Computed values

crystal; space group; case; measured; theory; V/N [A^3/atom]
ordered SnSi1.5Ge0.5C2; #160; (0001) biaxial strain, ε = -0.5%; -; DFT (LDA); 13.8
Ta2W2Mo3; C2/m; -; -; PET-OMat-S (machine-learned potential); 16.5
ordered Sc3Mg0.5Cd0.5C; #225; (001) biaxial strain, ε = +1.5%; -; DFT-PBE; 19.6
ordered Ba0.5Sr0.5CrO3; #225; (001) biaxial strain, ε = +1%; -; DFT-PBEsol; 11.5
aluminum arsenide AlAs; #205; -; AlAs (F-43m): volume 22.67 Å³/atom (diffraction); MACE-MPA-0 (machine-learned potential); 21.8
Hf2Sn2S5Se3; Pm; -; -; r²SCAN+D3(BJ); 24.1
ordered GaTe0.5Se0.5; #156; (0001) biaxial strain, ε = -2.4%; -; PBE+D3(BJ); 26.3
lead zirconium titanium oxide Pb3ZrTi2O9; #6; -1% axial strain in the [010] direction; -; DFT-PBEsol; 13.2
Cd3HgO4; C2/m; -; -; MACE-MPA-0 (machine-learned potential); 14.4
Ca2NdIn; Fm-3m; -; -; DFT-PBE; 32.6
GeSi3C6; Cm; -2% biaxial strain in the (001) plane; -; DFT-PBE; 9.6
zinc-blende Si0.5Ge0.5; -; -; -; DFT-PBE; 21.9
Ge2Sb4Si; #11; -; -; DFT (LDA); 31.9
β-BLuO3; -; -; volume 11.31 Å³/atom (diffraction); DFT-r2SCAN; 11.3
Ru5Mo intermetallic; #164; -; -; SevenNet-l3i5 (machine-learned potential); 14.3
ordered Ga0.5In0.5Sb; #156; (0001) biaxial strain, ε = -2%; -; DFT (LDA); 29.8
In4NSb3; #215; -; -; DFT-PBE; 30.2
CuAu-ordered GaAs0.5P0.5; #115; (001) biaxial strain, ε = +1%; -; GFN1-xTB (tight binding); 23.4
Al3Mn; Pm-3m; -; -; SevenNet-0 (machine-learned potential); 14.1
Au5Cl4H; #139; under an applied pressure of 1.5 GPa; -; r²SCAN+D3(BJ); 22.1
ordered Sn0.125Ge0.875Se; #8; -; -; rVV10; 25.5
ZnPb2SiO5; P3m1; -; -; rev-vdW-DF2; 14.4
ordered K0.5Na0.5LiSe; #99; (001) biaxial strain, ε = -1%; -; PET-OMat-S (machine-learned potential); 22.9
NaPb3; Pm-3m; -; volume 28.93 Å³/atom (diffraction); vdW-DF-cx; 29.3
c-BN; -; -1.5% axial strain in the [111] direction; unstrained BN (F-43m): volume 5.91 Å³/atom (diffraction); DFT-r2SCAN; 5.8
wurtzite InP; -; +1% axial strain in the [0001] direction; unstrained InP (F-43m): volume 25.41 Å³/atom (diffraction); PET-MAD-S 1.6 (machine-learned potential); 25.9
CaGe2O6Pb; #123; -; -; MACE-MPA-0 (machine-learned potential); 11.4
Zr2Nb4C3N3; P3m1; -; -; SevenNet-0 (machine-learned potential); 11.7
SnGe5N8; R-3m; -; -; DFT (LDA); 10.3
silver tin phosphide Ag3SnP7; #11; (001) biaxial strain, ε = +2%; unstrained Ag3SnP7 (P21/m): volume 19.82 Å³/atom (diffraction); DFT-PBEsol; 20.0
Fe4Co3Pd; P4/mmm; -; -; DFT-PBE; 12.1
zirconium aluminum molybdenum nitride ZrAlMo4N6; #164; -; -; DFT-PBEsol; 9.9